DFT results

trizinc diphosphate (P2_1/c) by DFT (r2SCAN) → atomic volume 11 A^3/atom [experiment: Zn3(PO4)2 (C2/c): volume = 12.80 Å³/atom (diffraction)]
WNa4Se4S (P2_12_12_1), no spin by DFT (r2SCAN) → atomic volume 27 A^3/atom